Calculated properties

Compound  Space group  Case  Method  Magnetic moment [μB per atom]  measured
CoPt₃  Pm3̄m, #221  noncollinear tetrahedral spin configuration  DFT-PBEsol  0.00  Co0.25Pt0.75 (Pm-3m): saturation moment per atom = 0.61 μB
RaMoF₆  R3̄m, #166  under biaxial strain of +2% in the (112̄0) plane, other dimensions fixed  mBEEF  0.25  -